Computed values

## rock salt MoN
r2SCAN results
energy of formation: -0.08 eV/atom
lab value: MoN (phase not stated): formation enthalpy -17 kcal/mol

## ordered InTe0.5S0.5 (space group Ama2), at 2 GPa
PBE results
computed band gap: 0.00 eV

## Pt3Pb2TeS (space group R3m), -1% uniaxial strain along [0001]
PET-OMAD-S (machine-learned potential) results
remark: doubtful: it relaxed to a cell whose proportions differ from the given one's by over 8%
energy relative to the unstrained cell: 0.270 meV/atom
uniaxial stress, positive in tension: -0.376 GPa

## Ba3ZrTi2O9 (space group Pmm2), -1% uniaxial strain along [001]
PET-OMAD-S (machine-learned potential) results
volume: 13.4 Å³/atom

## Sn2GeTe3 (space group P-3m1)
PBEsol results
lattice constant a: 4.336 Å
lattice constant c: 10.72 Å
density: 6.592 g/cm³
mean distance to the nearest neighbour: 3.051 Å
shortest distance from Ge to its first shell of neighbours: 2.978 Å
longest distance from Ge to its first shell of neighbours: 2.978 Å

## Ba2LaAg3O7 (space group Pmmm), on the lattice of Ba2LaCu3O7
vdW-DF2 results
remark: doubtful
density of states within about 0.4 eV of the Fermi level: 0.183 states/eV per atom

## rock-salt AlAs (space group Fm-3m)
SCAN results
volume: 18.1 Å³/atom
lab value: AlAs (F-43m): volume 22.67 Å³/atom (diffraction)

## ordered Hf0.25Zr0.75O2 (space group P-4m2)
revPBE results
computed smallest direct gap: 4.188 eV

## Pt2Si3C3Sn2 (space group P3m1), +1.2% biaxial strain in the (11-20) plane
rVV10 results
volume: 15.7 Å³/atom

## TiPdZn2 (space group P4/mmm), +1.6% biaxial strain in the (100) plane
PBEsol results
volume: 14.5 Å³/atom

## CoNi3Al4 (space group Im-3m)
LDA results
net moment: 0.00 μB/atom

## monoclinic AgO
LDA results
lattice constant a: 5.686 Å
lattice constant b: 3.439 Å
lattice constant c: 5.462 Å
density: 8.089 g/cm³
mean distance to the nearest neighbour: 2.023 Å
β of the conventional cell: 107.7 °
lab value: density 7.5 g/cm³ (298 K)

## AsB3 (space group Cm)
optB88-vdW results
remark: doubtful: it includes the strain energy of another functional's geometry
energy of formation: 0.62 eV/atom

## RhCo3 (space group Cmmm), +0.8% biaxial strain in the (010) plane
PBE results
longest distance from Co to its first shell of neighbours: 2.606 Å
strain normal to the (010) plane: -0.994 %

## CdTe (space group P6_3/mmc)
PET-OMat-S (machine-learned potential) results
volume: 29.3 Å³/atom
lab value: CdTe (F-43m): volume 34.01 Å³/atom (diffraction)

## SnSi11 (space group Cm)
PBEsol results
energy of formation: 0.06 eV/atom

## ordered BeI1.25Br0.75 (space group P1), at 1.5 GPa
r2SCAN+D3(BJ) results
computed band gap: 4.46 eV

## Ag2HfMoF12 (space group Cmmm), -1% uniaxial strain along [010]
rev-vdW-DF2 results
energy relative to the unstrained cell: 0.141 meV/atom
uniaxial stress, positive in tension: -0.193 GPa

## TaW3O8 (space group Pmmm)
LDA results
density of states within about 0.4 eV of the Fermi level: 0.394 states/eV per atom

## Zr2VWSe8, two-dimensional (2D) nanosheet
PBEsol results
remark: not the ground state
lattice constant a: 7.016 Å
lattice constant b: 12.13 Å
mean distance to the nearest neighbour: 2.553 Å
height between the outermost atoms: 3.325 Å
shortest distance from V to its first shell of neighbours: 2.524 Å
longest distance from V to its first shell of neighbours: 2.527 Å

## Rb2AgSbCl6 (space group Fm-3m), -1.2% biaxial strain in the (111) plane
r2SCAN results
volume: 29.6 Å³/atom

## In4Ga2P5As (space group Pm), +2% biaxial strain in the (100) plane
HSE06@PBE results
computed band gap: 0.94 eV

## CsCl-type HgMn
PBEsol results
volume: 16.9 Å³/atom
lab value: volume 18.38 Å³/atom (diffraction)

## NiCo3Si8 (space group Cmmm)
GFN1-xTB (tight binding) results
volume: 13.9 Å³/atom